compound, space group, functional, remark, formation energy [eV per atom], experimental value
Re2SeTe3, P3m1, DFT (PBEsol), doubtful: it includes the strain energy of another functional's geometry, 0.1, -
SiO2, Cc, r²SCAN+D3(BJ), doubtful: it includes the strain energy of another functional's geometry, -3.1, "formation enthalpy = -907.4 kJ/mol (298.15 K, assessed thermochemical data)"
LaScNb2O8, C2, MACE-MPA-0+D3(BJ) (machine-learned potential), -, -3.2, -
Sc2InAl2N5, C2/m, rev-vdW-DF2, -, -1.3, -
NiSn4, Ccce, PET-OMat-S (machine-learned potential), -, -0.1, -
InAl5As2Sb4, P3m1, LAK, doubtful: it includes the strain energy of another functional's geometry, -0.3, -
InGa3Al2N6, R3, LAK, doubtful: it includes the strain energy of another functional's geometry, -0.9, -
L12 PdAu3, Pm-3m, MACE-MPA-0 (machine-learned potential), -, -0.1, "PdAu3 (alloy, Fm-3m): formation enthalpy = -32 kJ/mol (298 K, direct reaction calorimetry)"
Sn6C5Ge, P3m1, DFT-LDA, -, 0.8, -
ScInAl2N4, P-42m, DFT (PBEsol), -, -1.1, -
NaLuS2, R-3m, DFT (PBEsol), -, -1.8, -
MnFe3, Pm-3m, MACE-MPA-0 (machine-learned potential), -, 0.0, -
Fe4CoPtNi2, P4/mmm, vdW-DF, doubtful: it includes the strain energy of another functional's geometry, 0.0, -
Au2CdGeO4, P-3m1, DFT (r2SCAN), doubtful: it includes the strain energy of another functional's geometry, -0.5, -
CeZn5, P6/mmm, MACE-MPA-0 (machine-learned potential), -, -0.2, -
Li2TaNbO6, C2/c, MACE-MPA-0+D3(BJ) (machine-learned potential), -, -2.7, -